DFT results

| compound | space group | system | method | average volume per atom [Å³/atom] | lab value |
|---|---|---|---|---|---|
| wurtzite GaN | P6_3mc, #186 | at p = 7.5 GPa | GFN1-xTB (tight binding) | 12.1 | GaN (P63mc) at ambient pressure: volume 11.52 Å³/atom (diffraction) |
| LaYO3 (lanthanum yttrium oxide) | C2/m, #12 | -2% (001) biaxial strain | PBEsol | 14.3 | - |
| CaMgOS | R3m, #160 | at p = 7.5 GPa | PBE | 15.0 | - |
| MoVN2 | P4/mmm | at 2.5 GPa | LDA | 9.1 | - |
| Ge | Ia-3, #206 | at p = 2 GPa | GFN1-xTB (tight binding) | 21.9 | Ge (Fd-3m) at ambient pressure: volume 22.64 Å³/atom (298 K, diffraction) |
| intermetallic TaNbMo3 | Cm, #8 | +1% [010] uniaxial strain | PET-MAD-S 1.6 (machine-learned potential) | 16.7 | - |
| V2MnO3F3 | Pmn2_1, #31 | - | PBE+U | 11.8 | - |
| SnO | Pmn21 | - | PET-MAD-S 1.6+D3(BJ) (machine-learned potential) | 19.3 | SnO (P4/nmm): volume 17.48 Å³/atom (diffraction) |
| Ba3ZrTi2O9 (barium zirconium titanium oxide) | P4mm, #99 | +2.25% (001) biaxial strain | PET-OMAD-S (machine-learned potential) | 13.7 | - |
| ordered CsPbCl1.5Br1.5 | P-4m2, #115 | - | PBEsol | 38.0 | - |
| VSnS4 (vanadium tin sulfide) | Imma, #74 | - | PBE | 22.1 | - |
| Cs4ZrSnI12 | R-3m | +1.5% biaxial strain in the (11-20) plane | PET-MAD-S 1.6+D3(BJ) (machine-learned potential) | 43.9 | - |
| β-Cu2HgI4 | I-42m, #121 | - | GFN1-xTB (tight binding) | 33.5 | volume 32.45 Å³/atom (diffraction) |
| LuAuH2F2 | R3m, #160 | - | PBE+D3 | 14.1 | - |
| RuVO4 (ruthenium vanadium oxide) | P2_1/c, #14 | - | PET-OMAD-S (machine-learned potential) | 9.1 | - |
| BTaO4 | I41/amd | - | LDA | 8.7 | volume 8.82 Å³/atom (diffraction) |